First-principles data

Q: What does PET-MAD-S 1.6 (machine-learned potential) give for tetragonal Ca1 La2 S4 (I-42d, no. 122)?
A: The heat of formation is -2.5 eV atom⁻¹.

Task: estimate the PBEsol result for La3Ti2N3O4 (I-4m2) (at 8 GPa).
Answer: theoretical energy band gap 0.9 eV

Task: estimate the PBE result for Al3InAs4 (P-43m) (remark: doubtful).
Answer: static εr 13

Q: What does PBE give for β-Sn3N4 (remark: doubtful: the gap is so narrow that the bands may be inverted)?
A: The directionally averaged hole effective mass (harmonic mean) is 3.125 mₑ.

Task: estimate the r2SCAN result for monoclinic Ba6 Fe4 O15 Y2 (C2, no. 5).
Answer: highest spin magnetic moment among all atomic sites 3.960 μ_B

Q: What does PBEsol give for Eu3Ni4In4 (I-43m)?
A: The atomic volume is 21 Å³/atom.

Q: What does PBEsol give for hexagonal As2 Se3 V3 (P-62m, no. 189)?
A: The atomic volume is 17 Å³/atom.

Q: What does rev-vdW-DF2 give for tetragonal Cd1 O2 Pb1 (P4mm, no. 99)?
A: The crystallographic density Dx is 8.301 g/cm³, the average nearest-neighbour interatomic distance is 2.293 angstrom, the a is 4.194 angstrom, the lattice parameter c is 11.99 angstrom and the ⟨dNN⟩ (Cd site, 4-fold coordination) is 2.233 angstrom.

Q: What does PBEsol give for monoclinic Lu1 O4 Ta1 (Pc, no. 7)?
A: The theoretical direct band gap is 3.535 eV.

Q: What does PW91 give for a 2D slab of Ge1 Sb2 Se2 Te2 (remark: doubtful)?
A: The ionization energy is 5.1 eV.

Task: estimate the PBE result for Ni.
Answer: c12 157.4 GPa, c44 129.1 GPa, highest spin magnetic moment among all atomic sites 0.657 μ_B, Voigt-Reuss-Hill Poisson ratio ν_VRH 0.295, longitudinal wave speed cL in a polycrystal 5.971 km/s and aggregate shear-wave velocity VS 3.220 km/s
Measurements on it find a C12 of 147.3 GPa (cubic, single crystal, 298 K), a C44 of 125 GPa (cubic, single crystal, 298 K), an ordered moment of 0.62 μB (for Ni, neutron scattering), a Poisson's ratio of 0.306 (hard temper), a longitudinal speed of sound of 6040 m/s (298 K) and a transverse speed of sound of 3 km/s (isotropic).

Q: What does PBE give for TaNbN2 (Pmm2) (Pmm2 order with 50% unlike pairs)?
A: The a is 2.890 angstrom, the b-axis length is 2.957 angstrom, the lattice parameter c is 15.36 angstrom, the crystallographic density Dx is 11.45 g/cm³ and the average nearest-neighbour interatomic distance is 2.228 angstrom.